## nine-layer rhombohedral BaRuO₃
DFT-PBEsol results
volume: 13.4 Å³/atom
experimental value: volume 13.78 Å³/atom (diffraction)

## tetragonal SrIr₄In₆ (space group I4̄2m)
DFT-PBEsol results
volume: 21.8 Å³/atom

## rhombohedral Hf₂S₃ (space group R3̄)
DFT-PBEsol results
volume: 19.6 Å³/atom

## rhombohedral YSiO (space group R3̄m)
DFT-PBEsol results
volume: 16.8 Å³/atom

## monoclinic Ca₃PbGe₂O₈ (space group C2)
SevenNet-0 (machine-learned potential) results
volume: 15.0 Å³/atom

## orthorhombic MnV₂B₄ (space group Imm2)
DFT (r2SCAN) results
volume: 8.3 Å³/atom

## tetragonal Fe₄Co₂SnSi (space group P4̄m2)
DFT-PBEsol results
volume: 11.7 Å³/atom

## rhombohedral MgTiN₂ (space group R3̄m)
hybrid DFT (HSE06) results
volume: 9.7 Å³/atom

## tetragonal Pt₄CuAg (space group I4̄m2)
MACE-MPA-0 (machine-learned potential) results
volume: 16.9 Å³/atom

## tetragonal YScSn (space group P4/nmm)
DFT-PBEsol results
volume: 25.6 Å³/atom

## monoclinic Sc₂Si₂O₇ (space group P2₁/c)
rigid-ion Morse (force field) results
volume: 11.5 Å³/atom
experimental value: Sc2Si2O7 (C2/m): volume 11.47 Å³/atom (diffraction)

## monoclinic AgCuO₂ (space group P2₁/c)
DFT (r2SCAN) results
volume: 11.6 Å³/atom
experimental value: volume 11.88 Å³/atom (diffraction)

## hexagonal TaReSi (space group P6̄2m)
DFT (r2SCAN) results
volume: 14.7 Å³/atom

## Y5PdIn4 (space group P4/mmm)
PET-OMAD-S (machine-learned potential) results
volume: 24.5 Å³/atom

## tetragonal K₂NiCl₅ (space group I4mm)
optPBE-vdW results
volume: 27.4 Å³/atom

## trigonal In₂Ga₂AsSb₃ (space group P3m1)
MACE-MPA-0 (machine-learned potential) results
volume: 31.5 Å³/atom

## monoclinic Ag₂SiTe₃ (space group P2₁/c)
DFT-PBEsol results
volume: 27.9 Å³/atom

## tetragonal Cu₄TiTe₄ (space group I4̄2m)
DFT (r2SCAN) results
volume: 23.8 Å³/atom

## trigonal NbPt₃S₈ (space group P3̄m1)
r2SCAN+D3(BJ) results
volume: 19.5 Å³/atom

## monoclinic CaMgLa₄S₆ (space group P2/m)
DFT (r2SCAN) results
volume: 23.9 Å³/atom

## tetragonal CsTl₂NbTe₄ (space group I4̄2m)
DFT (r2SCAN) results
volume: 40.7 Å³/atom

## orthorhombic SrMgPd₂Hg (space group F222)
DFT (r2SCAN) results
volume: 22.3 Å³/atom

## cubic In₃GaSe₄ (space group Pm3̄m)
GAM results
volume: 27.5 Å³/atom

## tetragonal CaMg₅Y₄ (space group P4/mmm)
DFT-PBEsol results
volume: 27.2 Å³/atom

## tetragonal Fe₂HfF₈ (space group I4̄2m)
r2SCAN+rVV10 results
volume: 11.6 Å³/atom

## AgAu3O4 (space group P-1)
MACE-MPA-0 (machine-learned potential) results
volume: 16.5 Å³/atom

## tetragonal RuIr₄ (space group I4/m)
MACE-MPA-0 (machine-learned potential) results
volume: 14.3 Å³/atom

## Cs2GeCl3Br (space group Fmm2)
GAM results
volume: 37.4 Å³/atom

## triclinic K₂In₂IBr₅ (space group P1)
PET-OMAD-S+D3(BJ) (machine-learned potential) results
remark: doubtful: it relaxed to a cell whose proportions differ from the given one's by over 8%
volume: 34.0 Å³/atom

## Sr4Ag4Te3SBr4 (space group I4mm)
hybrid DFT (HSE06) results
volume: 27.9 Å³/atom

## pyrite-type FeTe₂ (space group Pa3̄)
r2SCAN+rVV10 results
volume: 20.3 Å³/atom
experimental value: FeTe2 (Pnnm): volume 21.44 Å³/atom (diffraction)

## monoclinic VFe₂S₄ (space group Cm)
DFT (r2SCAN) results
remark: doubtful: a missing or small moment may come from starting with too little spin, or none
volume: 13.9 Å³/atom